## SnHfO3 [Pm-3m]
PBEsol results
calculated lowest direct band-gap energy E_dir: 1.698 eV

## TaNbO5 [Cm]
PBE0@PBE results
calculated electronic band gap: 4.8 eV

## cubic strontium hafnate
PBEsol results
⟨ε∞⟩: 4.431
polarization-averaged long-wavelength refractive index: 2.105
refractive index difference ne − no: 0.000

## La2Ti2O5S [P4/mmm]
SCAN results
calculated electronic band gap: 0.0 eV

## MnCuTe2 [P-3m1]
r2SCAN results
remark: doubtful: it includes the strain energy of another functional's geometry
ΔEf: -0.3 eV atom⁻¹

## Mn2P2S3Se3 [Cm], -1% biaxial strain in the (001) plane
rev-vdW-DF2 results
distance from phosphorus to the furthest atom in its first coordination sphere: 2.228 Å
perpendicular strain ε⊥ along the (001) normal: 0.465 %

## MnZnOS [P3m1], -0.75% uniaxial strain along [0001]
PBE results
softest optical mode frequency at q = 0 (negative if unstable): 76.07 1/cm

## ordered CoGe0.25Si0.75 [R3], biaxially strained by +3% in the (0001) plane
GFN1-xTB (tight binding) results
strain energy per atom: 15.36 meV atom⁻¹
average in-plane stress (tensile positive): 6.515 GPa

## Be2Zn3S4Se [R3m]
PBEsol results
ΔEf: -0.8 eV atom⁻¹

## tetragonal barium titanate, +3% (100) biaxial strain, out-of-plane dimension fixed
GW (G0W0@LDA) results
calculated lowest direct band-gap energy E_dir: 3.920 eV
lab value: unstrained BaTiO3 (P4mm): smallest direct gap 3.05 eV (298 K, optical absorption)

## SrCaAl2O6 [P4/mmm]
CHGNet 0.3.0 (machine-learned potential) results
remark: without LO-TO splitting
ω_max(Γ): 609 1/cm

## germanium telluride [P6_3/mmc]
PBEsol results
cell volume per atom: 32 A^3/atom
lab value: GeTe (Fm-3m): volume 26.81 Å³/atom (diffraction)

## HgBe4Te5 [I-4]
HSE06@PBE results
calculated lowest direct band-gap energy E_dir: 3.027 eV

## Sr2ZrRuO6 [I4/m]
r2SCAN results
spin polarization near the Fermi level: -100 %
maximum spin magnetic moment on a single atom: 1.462 Bohr magnetons

## Bi2CSe [Cm]
PBE results
density: 9.079 g/cc
nearest-neighbor distance averaged over all atoms: 2.536 Å
a-axis length: 7.070 Å
unit-cell edge length b: 3.859 Å
unit cell dimension c: 7.203 Å
lattice angle β of the conventional cell: 108.7 degrees

## Zn3InGaO6 [R3m], under 6 GPa
PBEsol results
electron effective mass: 0.19 m_e
lab value: Zn3InGaO6 (R-3m) at ambient pressure: electron mass 0.2 m_e (Seebeck coefficient against carrier density)

## MgZnGa4O8 [F-43m], +2.4% biaxial strain in the (110) plane
PBE results
electron effective mass: 0.23 m_e

## Si [Ia-3], +1% biaxial strain in the (001) plane
LDA results
remark: without LO-TO splitting
ω_max(Γ): 464 1/cm
lab value: unstrained Si (diamond, Fd-3m): highest zone-centre phonon 521 cm⁻¹ (Raman scattering)

## CoAu3Cu2Sn6 [P-3m1]
PBE results
remark: doubtful: it includes the strain energy of another functional's geometry
ΔEf: -0.1 eV atom⁻¹

## IrPtSi2 [P2_1/m], biaxially strained by +1.5% in the (001) plane
PBE results
density of states N(E) averaged over approximately EF ± 0.2 eV: 0.147 states/eV per atom
strain energy per atom: 7.064 meV atom⁻¹
average in-plane stress (tensile positive): 4.938 GPa

## LaSc3N4 [Cmmm], ordered, space group P-1
PET-OMAD-S (machine-learned potential) results
relative energy E_rel (reference: Cmmm ordering): -0.748 meV atom⁻¹

## ordered Mg0.5Cd0.5SnO3 [R3]
PBE results
a-axis length: 5.439 Å
unit cell dimension c: 14.62 Å
density: 6.251 g/cc
nearest-neighbor distance averaged over all atoms: 2.087 Å

## LN-type zinc metastannate
r2SCAN results
total energy with respect to the P2/c structure: -158.5 meV atom⁻¹

## Cs5NaSe3 [P-62m]
PBEsol results
remark: doubtful
⟨ε∞⟩: 4.127
polarization-averaged long-wavelength refractive index: 2.031

## CdPO3 [R3], uniaxial [0001] strain of +1.2%
PBEsol results
a-axis length: 5.573 Å
unit cell dimension c: 18.64 Å
density: 3.803 g/cc
nearest-neighbor distance averaged over all atoms: 1.693 Å
min. O–1NN distance: 1.494 Å
distance from oxygen to the furthest atom in its first coordination sphere: 1.622 Å

## Pb2AlTaO6 [P4/mmm]
PBE0@PBE results
calculated electronic band gap: 3.5 eV

## KLiTe [P4/nmm], biaxially strained by +1.5% in the (001) plane
GW (G0W0@PBE) results
calculated electronic band gap: 3.9 eV

## Pt2AgZn [P4/mmm]
PBEsol results
ΔEf: -0.3 eV atom⁻¹

## ThTi2O6 [C2/c], -1% uniaxial strain along [010]
r2SCAN results
ε(0): 33

## ordered Sn0.5Si0.5 [Pmma]
LAK results
cell volume per atom: 28 A^3/atom

## CoCd2 [Fddd]
PBEsol results
cell volume per atom: 17 A^3/atom

## TbLaTe6, nanosheet, +0.8% in-plane biaxial strain
PBEsol results
nearest-neighbor distance averaged over all atoms: 3.136 Å
vertical distance between the top and bottom atoms: 9.124 Å
min. Te–1NN distance: 3.084 Å
distance from tellurium to the furthest atom in its first coordination sphere: 3.357 Å